First-principles data

AgAlSe₂ [Pmn2₁, orthorhombic] by PET-MAD-S 1.6 (machine-learned potential) → cell volume per atom 25 A^3/atom [lab value: AgAlSe2 (I-42d): volume = 23.83 Å³/atom (diffraction)]